First-principles data

Calculations on KAlTe2 in P42/m (+3% biaxial strain in the (001) plane) with DFT-r2SCAN yield a volume of 51.2 Å³/atom. Calculations on plutonium in Fm3̄m, no. 225 with DFT-r2SCAN (remark: not the ground state; doubtful) yield a volume of 30.0 Å³/atom. In experiments on Pu (P21/m), the volume is 20.04 Å³/atom (diffraction). Calculations on lithium orthoantimonate in C2/m, no. 12 with AM05 yield a volume of 9.6 Å³/atom. As measured, Li3SbO4 (P2/c) has a volume of 9.49 Å³/atom (293 K, diffraction). With EAM (force field), we obtain for PtPd₃Ni₄ intermetallic in I4/mmm, no. 139 (-1.5% equibiaxial strain in (001)) a volume of 12.8 Å³/atom. Calculations on Ga4Al4Sb5As3 in P3m1 (-1.5% biaxial strain in the (11-20) plane) with DFT-PBEsol yield a volume of 26.0 Å³/atom. Calculations on WCu₂Al intermetallic in P4/mmm, no. 123 with DFT-HSE06 yield a volume of 13.2 Å³/atom. Calculations on HgZn4SeTe4 in Cm (at 4.5 GPa) with DFT-r2SCAN yield a volume of 26.4 Å³/atom. Calculations on the titanium vanadium nitride TiVN₂ in R3̄m, no. 166 (-0.75% equibiaxial strain in (0001)) with PET-OMat-S (machine-learned potential) yield a volume of 9.1 Å³/atom. Calculations on WNb₂Ge₂Si₄ in C2/m, no. 12 (uniaxial strain ∥ [001]: +2%) with MACE-MPA-0 (machine-learned potential) yield a volume of 15.0 Å³/atom. With HSE06+D3, we obtain for C₁₈H₂₄N₂O₄ in P1̄, no. 2 (under 2 GPa pressure) a volume of 7.7 Å³/atom. When C18H24N2O4 (P-1) at ambient pressure is measured, the volume is 9.02 Å³/atom (93 K, diffraction). With DFT-r2SCAN, we obtain for the silver aluminum gallium sulfide Ag₃AlGa₂S₆ in P31c, no. 159 (uniaxial strain ∥ [112̄0]: +1.6%) a volume of 18.8 Å³/atom. With r2SCAN+rVV10, we obtain for ZrPt₂S₄Se₂ in P3m1, no. 156 a volume of 20.9 Å³/atom. Calculations on InGa4Sb2As3 in Imm2 with PET-OMat-S (machine-learned potential) yield a volume of 27.4 Å³/atom. Calculations on NiPt5Zn4 in P4/mmm with DFT-HSE06 (remark: doubtful) yield a volume of 14.1 Å³/atom. With SevenNet-l3i5 (machine-learned potential), we obtain for La₂TiZnSb₂O₂ in P4̄m2, no. 115 a volume of 21.9 Å³/atom. With MACE-MPA-0+D3(BJ) (machine-learned potential), we obtain for ordered Sn₀.₅Ge₀.₅Bi₂Te₄ in Cm, no. 8 a volume of 32.6 Å³/atom. With r2SCAN+rVV10, we obtain for C₆H₈N₃O₅Re in P1̄, no. 2 a volume of 9.8 Å³/atom. In the lab, it shows a volume of 10.56 Å³/atom (292 K, diffraction). Calculations on Zr₆GeSb₂ in P6̄2m, no. 189 (ordered, space group P6̄2m, 50% unlike pairs) with DFT-PBEsol yield a volume of 21.2 Å³/atom. Calculations on Pd₃Pb₄ intermetallic in R3̄m, no. 166 with PET-MAD-S 1.6 (machine-learned potential) yield a volume of 23.7 Å³/atom. With Stillinger-Weber (force field), we obtain for ordered Cd₀.₅Hg₀.₅Se₀.₅Te₀.₅ in Pmm2, no. 25 (+1% equibiaxial strain in (010)) a volume of 31.1 Å³/atom. Calculations on the gallium zinc nitride Ga₂ZnN in Cmcm, no. 63 with PET-OMat-S (machine-learned potential) yield a volume of 14.2 Å³/atom. Calculations on ordered HfSb₀.₅As₀.₂₅P₀.₂₅ in P3̄m1, no. 164 with HISS yield a volume of 20.8 Å³/atom. With PET-OMat-S (machine-learned potential), we obtain for the potassium zirconium telluride KZrTe₂ in R3m, no. 160 a volume of 32.0 Å³/atom. Calculations on C₆H₈Ga₂O₄ in P1̄, no. 2 with SevenNet-l3i5+D3(BJ) (machine-learned potential) yield a volume of 9.9 Å³/atom. Calculations on the lithium scandium bismuth oxide LiSc₂BiO₆ in R3, no. 146 with PET-OMAD-S (machine-learned potential) yield a volume of 11.9 Å³/atom. Calculations on the aluminum lanthanum silicide Al₂LaSi₂ in P4/mmm, no. 123 with AM05 yield a volume of 18.9 Å³/atom. Calculations on the indium gold antimonide InAu₂Sb in Pm, no. 6 with MACE-MPA-0 (machine-learned potential) yield a volume of 22.7 Å³/atom. Calculations on RbCaSbBr₆ in P312, no. 149 with PET-OMat-S (machine-learned potential) yield a volume of 41.2 Å³/atom. With DFT-r2SCAN, we obtain for the cerium cobalt boride CeCo₃B₂ in P6/mmm, no. 191 (+2% equibiaxial strain in (0001)) a volume of 11.0 Å³/atom. When unstrained CeCo3B2 (P6/mmm) is measured, the volume is 11.23 Å³/atom (diffraction). With PET-OMat-S (machine-learned potential), we obtain for NiAgCu₅ intermetallic in R3m, no. 160 a volume of 12.6 Å³/atom. With vdW-DF3-opt1, we obtain for BaBiCuTe3 in Cmcm a volume of 31.0 Å³/atom. With DFT-PBEsol, we obtain for the lithium copper fluoride LiCu₂F₄ in Fd3̄m, no. 227 a volume of 11.2 Å³/atom.